At the PBE level, rhombohedral AuIn2 (R3m) (+1.5% axial strain along [0001] at fixed cross-section) shows an average nearest-neighbor distance of 2.894 Å, a smallest first-neighbour distance of indium of 2.894 Å and a longest In bond length in the first coordination shell of 2.896 Å.
At the SCAN level, trigonal TaHfCN (P3m1) (keeping the TaNbCN lattice) shows a N(E) within ~0.2 eV of EF of 0.575 states/eV per atom and a mean magnitude of the group velocity on the Fermi surface of 3.497 10⁵ m/s.
At the PBE level, Ba2SrZr3O9 (Pmm2) shows a crystal density of 5.757 g/cm3, an average nearest-neighbor distance of 2.257 Å, a lattice constant a of 4.215 Å, a unit-cell parameter b of 12.64 Å, a unit-cell edge length c of 4.222 Å and a mean distance between the zirconium site and the 6 closest atoms of 2.109 Å.
At the MACE-MPA-0 (machine-learned potential) level, hexagonal W6AlSiC4 (P-6m2) (+2% axial strain along [1-100] at fixed cross-section) shows a total energy per atom referenced to zero strain of 5.048 meV per atom and a uniaxial normal stress (compression negative) of 6.476 GPa.
According to PBE, a free-standing 2D crystal of WReS3Se (ΔL/L0 = +3% along the in-plane direction orthogonal to a shortest lattice vector, other dimensions clamped) (remark: doubtful: the cell may not be fully relaxed) has a N(E) within ~0.2 eV of EF of 0.855 states/eV per atom, a total energy per atom referenced to zero strain of 27.03 meV per atom and a uniaxial stress as force per unit width (positive for tension) of 2.319 N/m.
According to BLYP, cubic Lu4PtCd (F-43m) (remark: doubtful: it includes the strain energy of another functional's geometry) has a formation energy per atom of -0.6 eV atom⁻¹.
At the SevenNet-l3i5 (machine-learned potential) level, rhombohedral BaPbF4 (R-3m) (keeping the SrPbF4 lattice) shows a lowest q = 0 optical phonon frequency ν_opt (minus sign if imaginary) of 52.74 cm⁻¹.
According to PET-OMAD-S+D3(BJ) (machine-learned potential), a sheet of Hf3S5Se (-0.75% biaxial strain in its plane) (remark: without LO-TO splitting) has a highest-frequency Γ mode without LO–TO splitting of 321 cm⁻¹.
According to PBE, tetragonal ordered Zr0.5Ti0.5S2 (P4/nbm) has a theoretical VBM–CBM gap of 0.3 eV.
According to PBEsol, trigonal CoCu3In4 (P3m1) has a net magnetization of 0.1 Bohr magnetons per atom.
According to PBEsol, hcp Al (P63/mmc) has a volume of 16 Å3/atom. Experimentally, Al (Fm-3m) has a volume of 16.60 Å³/atom (diffraction).
According to PBEsol, trigonal ordered CdS0.5Se0.25Te0.25 (P3m1) (applied [0001]–[1-100] shear of +2.4%) has a total energy per atom referenced to zero strain of 0.599 meV per atom and a shear stress of 0.293 GPa.
According to LDA, CCr2 (P-3m1) has a N(E) within ~0.2 eV of EF of 0.722 states/eV per atom and a mean magnitude of the group velocity on the Fermi surface of 3.802 10⁵ m/s.
At the PBE+U level, triclinic K3MnF6 (P-1) shows a lattice constant a of 6.015 Å, a unit-cell parameter b of 6.255 Å and a unit-cell edge length c of 6.307 Å.
According to PET-OMat-S (machine-learned potential), GaAl2BN4 (Aem2) has a compression modulus of 216 GPa.
According to r2SCAN, cubic Sr2HfPbO6 (Fm-3m) (under an applied pressure of 4.5 GPa) (remark: doubtful) has an electron effective mass m* of 0.36 m_e.
At the PET-OMAD-S (machine-learned potential) level, VNbCSi (R3m) (remark: without LO-TO splitting) shows a highest-frequency Γ mode without LO–TO splitting of 680 cm⁻¹.
According to PET-OMAD-S (machine-learned potential), trigonal ordered Sn0.375Si0.625 (P3m1) has an elastic stiffness c44 of 28.33 GPa, a Poisson's ratio (Hill) of 0.277, an empirical-model Hv of 4.996 GPa, a vL (polycrystal) of 5.099 km/s, a transverse elastic wave velocity in the polycrystal of 2.834 km/s and a Debye temperature from elastic wave velocities of 321.3 K.
According to PBEsol, 4H-ZnS (P63mc) (+1.6% biaxial strain in the (10-10) plane) has an electron effective mass m* of 0.17 m_e. When unstrained ZnS (phase not stated) is measured, the electron mass is 0.28 m_e (300 K).
At the HSE06@PBE level, 19H-SiC (P3m1) shows a theoretical VBM–CBM gap of 2.9 eV. Experimentally, SiC (6H, P63mc) has a band gap of 3.03 eV.
According to PBEsol, orthorhombic TiO2 (Pca21) (keeping the HfO2 lattice) has a theoretical VBM–CBM gap of 1.8 eV. When unstrained TiO2 (phase not stated) is measured, the band gap is 3.0 eV (bulk).
According to PBEsol, orthorhombic HfGeO4 (Pmn21) ((001) plane strained biaxially by -0.8%) has a total energy per atom referenced to zero strain of 0.872 meV per atom and an average in-plane stress (tensile positive) of -0.899 GPa.
At the PBE+D3(BJ) level, orthorhombic WMo2VS8 (Imm2) shows a volume of 17 Å3/atom.
At the CHGNet 0.3.0 (machine-learned potential) level, violarite (FeNi2S4) (Fd-3m) shows a volume of 15 Å3/atom. Measurements on FeNi2S4 (Fd-3m) find a volume of 15.14 Å³/atom (diffraction).